Computed values

Formula & Space group & Case & experiment & Theory & Result \\
\hline
Mg$_{4}$TeSe$_{3}$ & P-43m, no. 215 & Sb incorporated on the Se sublattice, 1 in 12 & - & PBEsol & lattice parameter a 6.093 Å; average distance from the dopant site to its 4 nearest neighbors 2.792 Å; per-atom volume change ΔV/V$_{0}$ 1.588 % \\
HfTi$_{4}$N$_{5}$ (hafnium titanium nitride) & R-3m, no. 166 & - & - & PBEsol & lattice parameter a 3.025 Å; lattice parameter c 36.85 Å \\
In8 S1 Se6 Te1 & Cm & - & - & PBE+D3(BJ) & lattice parameter a 34.13 Å; lattice parameter b 4.056 Å; lattice parameter c 7.014 Å \\
TiMoN$_{2}$ (titanium molybdenum nitride) & P3m1, no. 156 & - & - & r2SCAN & lattice parameter a 2.870 Å; lattice parameter c 11.08 Å \\
CuHFCl & R3m & Co substituting for Cu, under -1% of biaxial strain in the (0001) plane (on the ordered crystal's own axes), 1 in 8 & - & PBE+D3(BJ) & lattice parameter a 3.815 Å; lattice parameter c 16.08 Å; average distance from the dopant site to its 3 nearest neighbors 2.339 Å; per-atom volume change ΔV/V$_{0}$ -1.516 % \\
β-silicon nitride & P6$_{3}$/m, no. 176 & In incorporated on the Si sublattice, 1 in 12 & - & PBEsol & lattice parameter a 7.743 Å; lattice parameter c 2.959 Å; average distance from the dopant site to its 4 nearest neighbors 2.020 Å; per-atom volume change ΔV/V$_{0}$ 4.794 % \\
FeSi-type cobalt monogermanide & - & As incorporated on the Ge sublattice, 1 in 16 & - & PBE & lattice parameter a 4.640 Å; average distance from the dopant site to its 13 nearest neighbors 2.671 Å; per-atom volume change ΔV/V$_{0}$ 0.233 % \\
karrooite (MgTi2O5) & Cmcm & - & a = 3.745, b = 9.749, c = 9.991 Å (powder XRD, on the paper's own axes), density = 3.58 g/cm³ & LDA & lattice parameter a 3.700 Å; lattice parameter b 9.622 Å; lattice parameter c 9.884 Å; density ρ 3.776 g/cm³; nearest-neighbor distance averaged over all atoms 1.873 Å; mean nearest-neighbour (NN) distance of titanium for a coordination number of 6 1.955 Å \\
rhombohedral bismuth ferrite & - & Mn incorporated on the Fe sublattice, 1 in 6 & - & r2SCAN & lattice parameter a 5.607 Å; lattice parameter c 13.86 Å; average distance from the dopant site to its 6 nearest neighbors 2.017 Å; per-atom volume change ΔV/V$_{0}$ -0.130 % \\
LiNbO3-type lithium tantalate & - & - & a = 5.153, c = 13.78 Å (rhombohedral perovskite) & PBE & lattice parameter a 5.193 Å; lattice parameter c 13.93 Å \\
MnP-type PtGe & Pnma & - & a = 5.75, b = 3.72, c = 6.11 Å (powder, X-ray diffraction, on the paper's own axes) & PBEsol & lattice parameter a 5.740 Å; lattice parameter b 3.701 Å; lattice parameter c 6.093 Å; density ρ 13.74 g/cm³; nearest-neighbor distance averaged over all atoms 2.486 Å; separation of the closest pair of atoms 2.486 Å \\
Cd$_{2}$SeTe & R3m, no. 160 & - & - & PBE & lattice parameter a 4.533 Å; lattice parameter c 22.19 Å \\
cadmium telluride & - & film, in (10-10) orientation,, about 12 Å thick & - & PBEsol & lattice parameter a 4.592 Å; lattice parameter b 7.530 Å; nearest-neighbor distance averaged over all atoms 2.769 Å; height difference Δz between the highest and lowest atoms 9.799 Å \\
GeSiO$_{4}$ & C222$_{1}$, no. 20 & - & - & PBE & lattice parameter a 7.180 Å; lattice parameter b 7.188 Å; lattice parameter c 7.116 Å \\
BiSbTe$_{3}$ & P2/m, no. 10 & - & - & PBE+D3(BJ) & lattice parameter a 7.505 Å; lattice parameter b 4.325 Å; lattice parameter c 10.30 Å; density ρ 7.309 g/cm³; nearest-neighbor distance averaged over all atoms 3.053 Å; angle between the a and c axes of the conventional cell 104.1 degrees \\
HfTiN$_{2}$ (hafnium titanium nitride) & P4/mmm, no. 123 & W incorporated on the Hf sublattice, 12.5% W & - & LDA & lattice parameter a 3.064 Å; lattice parameter c 4.322 Å; average distance from the dopant site to its 6 nearest neighbors 2.161 Å; per-atom volume change ΔV/V$_{0}$ -0.999 % \\
MoGeSi & I4mm, no. 107 & Nb incorporated on the Mo sublattice, 1 in 9 & - & PBE & lattice parameter a 3.284 Å; lattice parameter c 8.123 Å; average distance from the dopant site to its 10 nearest neighbors 2.700 Å; per-atom volume change ΔV/V$_{0}$ 0.892 % \\
Re3Ir & I4/mmm & - & - & r2SCAN & lattice parameter a 3.875 Å; lattice parameter c 7.752 Å \\
manganese selenide & R-3m, no. 166 & - & - & PBEsol & lattice parameter a 3.752 Å; lattice parameter c 9.152 Å \\
Nb-V-W compound NbVW$_{2}$ & P2/m, no. 10 & Re incorporated on the W sublattice (next to 4 V and 4 W), 6.25% Re & - & PBE & lattice parameter a 5.239 Å; lattice parameter b 4.476 Å; lattice parameter c 5.486 Å; average distance from the dopant site to its 8 nearest neighbors 2.731 Å; per-atom volume change ΔV/V$_{0}$ -0.329 % \\
Mg-Al compound MgAl$_{3}$ & Cmmm, no. 65 & Zn incorporated on the Mg sublattice, 1 in 8 & - & PBEsol & lattice parameter a 5.817 Å; lattice parameter b 8.136 Å; lattice parameter c 2.923 Å; average distance from the dopant site to its 12 nearest neighbors 2.863 Å; per-atom volume change ΔV/V$_{0}$ -1.216 % \\
Ge$_{2}$Si$_{4}$C & Cm, no. 8 & Ga incorporated on the Ge sublattice (next to 2 Ge and 2 Si), 12.5% Ga & - & LDA & lattice parameter a 12.18 Å; lattice parameter b 3.574 Å; lattice parameter c 11.02 Å; average distance from the dopant site to its 4 nearest neighbors 2.347 Å; per-atom volume change ΔV/V$_{0}$ -0.221 % \\
Al$_{2}$Ga$_{3}$As$_{4}$Sb & Cm, no. 8 & C incorporated on the As sublattice (site 2 of 4), 1 in 12 & - & PBEsol & lattice parameter a 6.924 Å; lattice parameter b 4.007 Å; lattice parameter c 16.73 Å; average distance from the dopant site to its 4 nearest neighbors 2.031 Å; per-atom volume change ΔV/V$_{0}$ -4.630 % \\
Al-Cu compound AlCu & R-3m, no. 166 & - & - & PBEsol & lattice parameter a 2.749 Å; lattice parameter c 12.21 Å \\
Rb-K-Ba compound Rb$_{2}$K$_{3}$Ba$_{3}$ & Pmma, no. 51 & - & - & PBEsol & lattice parameter a 4.813 Å; lattice parameter b 15.08 Å; lattice parameter c 15.23 Å \\
cubic barium chloride & Fm-3m, no. 225 & K incorporated on the Ba sublattice, 12.5% K & - & r2SCAN & lattice parameter a 7.342 Å; average distance from the dopant site to its 8 nearest neighbors 3.241 Å; per-atom volume change ΔV/V$_{0}$ 0.333 % \\
YRu$_{3}$B$_{2}$ (yttrium ruthenium boride) & P6/mmm, no. 191 & C incorporated on the B sublattice, 16.7% C & - & r2SCAN & lattice parameter a 5.487 Å; lattice parameter c 2.998 Å; average distance from the dopant site to its 6 nearest neighbors 2.123 Å; per-atom volume change ΔV/V$_{0}$ -0.560 % \\
Ru-Pt compound Ru$_{5}$Pt$_{3}$ & P-6m2, no. 187 & Au incorporated on the Pt sublattice (next to 9 Pt and 3 Ru), 16.7% Au & - & r2SCAN & lattice parameter a 2.733 Å; lattice parameter c 17.81 Å; average distance from the dopant site to its 12 nearest neighbors 2.826 Å; per-atom volume change ΔV/V$_{0}$ 0.918 % \\
Sb4S3SeTe2 & - & sheet & - & PBEsol & lattice parameter a 4.015 Å; lattice parameter b 6.942 Å; height difference Δz between the highest and lowest atoms 6.947 Å \\
MoTi$_{3}$Si$_{3}$Ge & Pmm2, no. 25 & Ga incorporated on the Si sublattice (site 3 of 3), under -2.4% of biaxial strain in the (001) plane (on the ordered crystal's own axes), 8.33% Ga & - & PBEsol & lattice parameter a 3.415 Å; lattice parameter b 4.316 Å; lattice parameter c 7.760 Å; average distance from the dopant site to its 12 nearest neighbors 2.755 Å; per-atom volume change ΔV/V$_{0}$ 0.462 % \\
LaNbO4 & I41/a & Sn substituting for Nb, 1 in 4 & - & PBE & lattice parameter a 5.457 Å; lattice parameter c 11.72 Å; average distance from the dopant site to its 4 nearest neighbors 1.992 Å; per-atom volume change ΔV/V$_{0}$ 0.722 % \\
MgH$_{4}$As$_{2}$O$_{8}$ & P-1, no. 2 & Si incorporated on the As sublattice (site 1 of 2), 1 in 4 & - & PBE & lattice parameter a 5.507 Å; lattice parameter b 8.537 Å; lattice parameter c 8.988 Å; average distance from the dopant site to its 4 nearest neighbors 1.639 Å; per-atom volume change ΔV/V$_{0}$ 2.448 % \\